Within GGA-PBEsol, CdKSb (space group P4/nmm) ((001)-plane biaxial strain: +2%) is found to have a lowest zone-centre optic mode frequency (negative when imaginary) of 40.07 1/cm.

Co3GeNi5Si3 (space group Pm) ([001]–[100] shear strain: +2.25%) was studied in GGA-PBEsol, where its ⟨dNN⟩ equals 2.304 angstrom, its d_min(Ge–first shell) equals 2.326 angstrom and its maximum first-shell Ge–neighbour separation r_max equals 2.648 angstrom.

Within rev-vdW-DF2, GeO8Si3 (space group P2/m) ([100] axis strained uniaxially by -2.4%) is found to have a volume per atom of 8.2 Å3/atom.

Ge2N8Si3Sn (space group Pm) ([010] axis strained uniaxially by -1%) was studied in GGA-PBE, where its E(ε) − E(0) equals 1.488 meV/atom and its axial stress under uniaxial loading (tensile positive) equals -3.787 GPa.

Ni2InSb (space group P21) was studied in DFT-LDA, where its volume per atom equals 15.8 Å3/atom.

Within Stillinger-Weber (force field), CdSTe5Zn5 (space group P3m1) is found to have a Voigt–Reuss–Hill shear modulus of 22.43 GPa, an E_VRH of 59.52 GPa, a second-order elastic constant C11 of 87.23 GPa, a second-order elastic constant C12 of 44.22 GPa, a second-order elastic constant C13 of 39.71 GPa and a second-order elastic constant C33 of 93.86 GPa.

Tm4MgHgS8 (space group F-43m) (on the lattice of Tm4CdHgS8) was studied in DFT-LDA, where its ⟨dNN⟩ equals 2.542 angstrom and its mean distance d_avg of the 4 nearest atoms from the Mg site equals 2.469 angstrom.

Experimentally, SrVO3 (Pm-3m) has a volume of 11.33 Å³/atom (diffraction). cubic SrVO3 (space group Pm-3m) was studied in GGA-PBEsol, where its volume per atom equals 11.1 Å3/atom.

Measurements on Ag2CrF7Mg (Imma) find a = 7.275, b = 10.313, c = 7.706 Å (powder, on the paper's own axes). Ag2CrF7Mg (space group Imma) was studied in PBE+U, where its lattice constant a equals 7.393 angstrom, its unit-cell edge length b equals 10.44 angstrom and its c-axis lattice parameter equals 7.841 angstrom.

BiGeInS4 (space group I-4m2) was studied in PET-OMat-S (machine-learned potential), where its lowest zone-centre optic mode frequency (negative when imaginary) equals -156.7 1/cm.

Within GGA-PBE, TaW3 (space group Ama2) is found to have a maximum first-shell W–neighbour separation r_max of 3.179 angstrom.

PdPt3Si4 (space group Amm2) was studied in MACE-MPA-0 (machine-learned potential), where its Voigt–Reuss–Hill shear modulus equals 69.73 GPa and its E_VRH equals 185.4 GPa.

CNbV (space group P4/nmm) was studied in MACE-MPA-0 (machine-learned potential), where its second-order elastic constant C44 equals 122.7 GPa, its VRH Poisson's ratio equals 0.275, its polycrystalline P-wave velocity equals 8.200 km/s, its transverse sound velocity vt of the polycrystalline aggregate equals 4.570 km/s and its Debye temperature ΘD from the average sound velocity equals 656.1 K.

A two-dimensional crystal of MoS5SeW2 (uniaxially strained by +1% along a shortest lattice vector) was studied in Stillinger-Weber (force field), where its E(ε) − E(0) equals 1.012 meV/atom and its uniaxial membrane stress (negative in compression) equals 1.123 N/m.

Within PBE+D3(BJ), B7InN6P2 (space group Cm) is found to have a mean distance d_avg of the 3 nearest atoms from the In site of 2.135 angstrom.

Within r2SCAN+D3(BJ), MoNb2S8W (space group P3m1) ((0001)-plane biaxial strain: +2%) is found to have a volume per atom of 19.3 Å3/atom.

CrInO3 (space group R3c) was studied in GGA-PBE, where its electron effective mass equals 0.38 mₑ.

A two-dimensional crystal of Cl2InTe2Y (both in-plane lattice constants changed by +1.2%) was studied in HSE06 hybrid DFT (remark: doubtful), where its IP equals 6.33 eV.

Within WC, SrBi (space group Cmcm) is found to have a calculated VBM–CBM gap of 0.00 eV.

Within GGA-PBE, Al2NiRu (space group P4/mmm) ([001] axis strained uniaxially by +0.8%) is found to have a volume per atom of 12.9 Å3/atom.

Cd4SeTe3 (space group P3m1) was studied in GGA-PBEsol, where its lattice constant a equals 4.518 angstrom, its c-axis lattice parameter equals 14.79 angstrom, its theoretical density equals 5.788 g cm⁻³ and its ⟨dNN⟩ equals 2.744 angstrom.

AlGa2InO6 (space group Cm) was studied in MACE-MPA-0 (machine-learned potential), where its Voigt–Reuss–Hill shear modulus equals 50.68 GPa, its E_VRH equals 129.7 GPa, its VRH Poisson's ratio equals 0.280, its polycrystalline P-wave velocity equals 5.559 km/s, its transverse sound velocity vt of the polycrystalline aggregate equals 3.074 km/s and its Debye temperature ΘD from the average sound velocity equals 449.4 K.

Within HSEsol, KO6ScTi2 (space group Amm2) is found to have a calculated smallest direct gap of 4.652 eV.

sodium tetrathioarsenate (space group P-43m) was studied in HSE06@PBE, where its calculated smallest direct gap equals 3.941 eV.